FeC6H2O4N2·2H2O (P-1): theory against experiment

Volume: calculated: r2SCAN+rVV10 9.1 Å³/atom | expt.: 9.85 Å³/atom (293 K, diffraction)